Simulation summary

Formula & Symmetry & Functional & V/N [Å^3/atom] & measured \\
\hline
tetragonal IrV & I4$_1$/amd & HSE06 & 13.5 & IrV (P4/mmm): volume = 14.00 Å³/atom (diffraction) \\